Calculated properties

* InAlPSb in Pmm2, -0.75% biaxial strain in the (010) plane: GW (G0W0@PBE) calculated bandgap 0.7 eV
* hexagonal Mo1 Se1 Te1 in P-6m2, #187, -3% biaxial strain in the (0001) plane: r2SCAN+D3(BJ) lowest ω<sub>opt</sub>(Γ) (< 0 if imaginary) 26.07 cm⁻¹
* orthorhombic As1 Cu3 P1 in Pmm2, #25: DFT (PBEsol) DOS within ~0.2 eV of E<sub>F</sub> 0.486 states/eV per atom
* CsO in Immm, +3% uniaxial strain along [001]: GLLB-SC m<sub>e</sub>* 0.74 m_0
* orthorhombic Hg1 Se1 Te1 Zn1 in Pmm2, #25: PET-OMat-S (machine-learned potential) lowest ω<sub>opt</sub>(Γ) (< 0 if imaginary) 30.32 cm⁻¹
* BaSrAl8 in Cmmm: MACE-MPA-0 (machine-learned potential) (remark: without LO-TO splitting) highest-frequency Γ mode without LO–TO splitting 321 cm⁻¹
* monoclinic Ge2 Mg1 Sb4 Sn1 in Cm, #8, +3% uniaxial strain along [010]: r2SCAN meta-GGA DOS within ~0.2 eV of E<sub>F</sub> 0.359 states/eV per atom, σ<sub>uniaxial</sub> (tensile > 0) 1.284 GPa
* Pb2ZrTiO6 in P4/mcc: SevenNet-0+D3(BJ) (machine-learned potential) maximum zone-centre phonon frequency ω<sub>max</sub> of the modelled cell 807.3 cm⁻¹, energy relative to the I4/m ordering 13.07 meV atom⁻¹
* hexagonal mercuric sulfide in P6<sub>3</sub>mc, #186, +3.38% shear strain between [11-20] and [1-100]: PET-OMat-S (machine-learned potential) energy difference ΔE with respect to the unstrained lattice 1.461 meV atom⁻¹, shear stress τ 0.522 GPa
* cubic Be4 S1 Se3 in P-43m, #215, -1% biaxial strain in the (111) plane: GFN1-xTB (tight binding) energy difference ΔE with respect to the unstrained lattice 2.458 meV atom⁻¹, ⟨σ<sub>∥</sub>⟩ (tension positive) -2.463 GPa
* hexagonal C2 Si1 Zr1 in P6<sub>3</sub>mc, #186, +3% biaxial strain in the (0001) plane, other dimensions held: DFT (PBEsol) (remark: without LO-TO splitting) highest-frequency Γ mode without LO–TO splitting 760 cm⁻¹
* In2S3 in R-3m, +2% uniaxial strain along [1-100]: DFT-LDA cell volume per atom 21 Å^3/atom [lab value: unstrained In2S3 (R-3c): volume = 21.83 Å³/atom (diffraction)]
* monoclinic Cd2 Mg3 S3 Se3 Zn1 in Cm, #8, +3% uniaxial strain along [010], other dimensions held: GLLB-SC harmonic mean of the directional hole effective masses 0.516 m_0
* monoclinic C3 Ge5 in Cm, #8: PET-MAD-S 1.6 (machine-learned potential) cell volume per atom 14 Å^3/atom
* Pt5InP in P4/mmm, +0.5% biaxial strain in the (110) plane: DFT (PBE) cell volume per atom 16 Å^3/atom
* trigonal Al2 Ga1 In3 P6 in P3m1, #156: DFT (PBEsol) K<sub>0</sub> 75 GPa
* BaCoAgIn2 in I4mm: DFT (PBE) DOS within ~0.2 eV of E<sub>F</sub> 0.950 states/eV per atom, spin polarisation near the Fermi level -28.23 %
* monoclinic Mo1 O8 Ta1 V1 in Cm, #8, -2.25% biaxial strain in the (010) plane: DFT (PBEsol) unit-cell parameter a 19.49 angstrom, lattice parameter b 3.787 angstrom, lattice parameter c 3.819 angstrom, mass per unit volume 5.372 g/cm3, mean distance to the closest neighbouring atom 1.790 angstrom, minimum distance from Ta to its nearest neighbors 1.863 angstrom
* TaS2, sheet: r2SCAN meta-GGA DOS within ~0.2 eV of E<sub>F</sub> 0.501 states/eV per atom
* rhombohedral Bi1 Fe2 La1 O6 in R32, #155, -0.8% biaxial strain in the (0001) plane: SevenNet-0 (machine-learned potential) energy difference ΔE with respect to the unstrained lattice 1.369 meV atom⁻¹, ⟨σ<sub>∥</sub>⟩ (tension positive) -2.208 GPa
* trigonal Ga3 In1 S1 Se3 in P3m1, #156, at 3 GPa: LDA+SOC harmonic mean of the directional hole effective masses 0.216 m_0
* monoclinic Ge2 O8 Si1 Sn1 in P2/m, #10: HSE06@PBE calculated bandgap 3.6 eV
* monoclinic Cd3 Mg2 Se1 Te4 in Cm, #8, -1.5% uniaxial strain along [010]: DFT (PBE) unit-cell parameter a 23.87 angstrom, lattice parameter b 4.522 angstrom, lattice parameter c 6.510 angstrom, mass per unit volume 4.791 g/cm3, mean distance to the closest neighbouring atom 2.757 angstrom, minimum distance from Cd to its nearest neighbors 2.711 angstrom
* Zr3Mn in P4/mmm: PET-OMat-S (machine-learned potential) (remark: without LO-TO splitting) highest-frequency Γ mode without LO–TO splitting 200 cm⁻¹
* tetragonal yttrium orthotantalate in I-4m2, #119: r2SCAN meta-GGA (remark: doubtful: it includes the strain energy of another functional's geometry) formation enthalpy -3.5 eV atom⁻¹ [lab value: YTaO4 (M' monoclinic, P2/c): formation enthalpy = -2067 kJ/mol (powder, 298 K, oxide melt solution calorimetry with literature oxide enthalpies)]
* rock-salt barium sulphide, +2% uniaxial strain along [110], other dimensions held: PET-OMAD-S (machine-learned potential) (remark: without LO-TO splitting) highest-frequency Γ mode without LO–TO splitting 146 cm⁻¹ [lab value: unstrained BaS (Fm-3m): highest zone-centre phonon = 150 cm⁻¹ (infrared reflection TO mode)]
* WMoS4 in Cm, -1.2% biaxial strain in the (100) plane: r2SCAN+D3(BJ) calculated bandgap 1.1 eV [lab value: unstrained WMoS4 (alloy, P63/mmc): band gap = 1.4 eV (photoluminescence at ambient conditions)]
* monoclinic Ge1 O8 Si3 in C2/m, #12, -1% biaxial strain in the (010) plane: PET-MAD-S 1.6 (machine-learned potential) energy difference ΔE with respect to the unstrained lattice 2.509 meV atom⁻¹, ⟨σ<sub>∥</sub>⟩ (tension positive) -5.070 GPa
* orthorhombic B2 Fe1 Ni1 in Amm2, #38, +0.5% biaxial strain in the (001) plane: DFT (PBEsol) d<sub>max</sub> from Fe to its first coordination shell 2.137 angstrom, lattice strain perpendicular to the (001) planes -0.369 %
* orthorhombic Ge1 Hf2 O8 Zr1 in Amm2, #38: SevenNet-0 (machine-learned potential) cell volume per atom 11 Å^3/atom
* Al3P2As in P3m1: PBE+D3(BJ) harmonic mean of the directional hole effective masses 0.314 m_0
* Si in Cmcm: PET-OMAD-S (machine-learned potential) (remark: doubtful: it includes the strain energy of another functional's geometry) ΔE relative to Pm-3m -8.76 meV atom⁻¹